Calculated properties

Y2GaAlC [P4/mmm] / HSE06 / volume: 19.2 Å3/atom
antimony phosphide (SbP) [P-3m1] / r2SCAN+D4 / volume: 28.0 Å3/atom
SnSi3 [P-6m2] / PBEsol / volume: 23.2 Å3/atom
Sr3Ti2ZrO9 [P-3m1] / PBEsol / volume: 12.5 Å3/atom
Au2CdSiTe4 [I-42m] / HSE06 / volume: 30.8 Å3/atom
ScGaAl2N4 [Pmm2] / HSE06 / volume: 11.6 Å3/atom
MoCuAl2 [P4/mmm] / PET-OMat-S (machine-learned potential) / volume: 14.1 Å3/atom
MgGeBi2 [I-42d] / r2SCAN+D3(BJ)-ATM / volume: 33.9 Å3/atom
TiZn2Ge [C2/m] / r2SCAN+D3(BJ)-ATM / volume: 14.5 Å3/atom
InSbSeTe2 [C2/m], +3% uniaxial strain along [010] / BEEF-vdW / volume: 33.0 Å3/atom
LaCuAl2Ga [Fmm2] / MACE-MPA-0 (machine-learned potential) / volume: 19.6 Å3/atom
Hf4Sn2Bi5Sb [Fmm2] / MACE-MPA-0 (machine-learned potential) / volume: 25.7 Å3/atom
ZnGa2SnN4 [I-42m] / PBEsol / volume: 12.3 Å3/atom
BePb3S2Te2 [R3m] / PBEsol / volume: 32.1 Å3/atom
CaCuMnGe2 [I-4m2] / HSE06 / volume: 18.8 Å3/atom
InBiV2O8 [I-4m2] / HSE06 / volume: 13.2 Å3/atom
vanadium monoselenide (VSe) [P-6m2] / LDA / volume: 14.6 Å3/atom [observed: VSe (P63/mmc): volume = 16.59 Å³/atom (diffraction)]
Sr2TiSnO6 [I4/m] / WC / volume: 12.7 Å3/atom
ε-iron / r2SCAN+rVV10 / volume: 9.8 Å3/atom [observed: Fe (Im-3m): volume = 11.78 Å³/atom (298 K, diffraction)]
zircon-type scandium vanadate [I4_1/amd] / r²SCAN / volume: 11.8 Å3/atom [observed: volume = 11.79 Å³/atom (296 K, diffraction)]
Cu2P [Fm-3m] / PBEsol / volume: 13.2 Å3/atom
cobalt disilicide (CoSi2) [I4/mcm] / OFR2 / volume: 11.8 Å3/atom [observed: CoSi2 (Fm-3m): volume = 12.87 Å³/atom (diffraction)]
SbS [P-3m1] / vdW-DF-C09 / volume: 25.0 Å3/atom
Pd9CdIn2 [P-3m1] / HSE06 / volume: 16.0 Å3/atom
Rb2CaThO4 [P2/m], (010) biaxial strain, ε = +2.4% / PET-OMat-S (machine-learned potential) / volume: 19.6 Å3/atom
Ni3O4 [Cmmm] / HSE06 (remark: not the ground state; doubtful: it relaxed to a cell whose proportions differ from the given one's by over 8%) / volume: 9.5 Å3/atom
Cs2HgSnSe4 [I-4] / HSE06 / volume: 37.2 Å3/atom
cadmium telluride (CdTe), at a pressure of 3 GPa / r²SCAN / volume: 33.1 Å3/atom [observed: CdTe (F-43m) at ambient pressure: volume = 34.01 Å³/atom (diffraction)]
yttrium niobate (YNbO4) [C2/m] / HSE06 / volume: 15.1 Å3/atom [observed: YNbO4 (C2/c): volume = 12.36 Å³/atom (diffraction)]
GaB2P3 [P3m1], at a pressure of 16 GPa / vdW-DF3-opt2 / volume: 12.8 Å3/atom
MgYZn2Pb [I-4m2] / r2SCAN-L / volume: 21.6 Å3/atom
B33 NiTi / HSE06 / volume: 13.4 Å3/atom [observed: NiTi (P21/m): volume = 13.70 Å³/atom (diffraction)]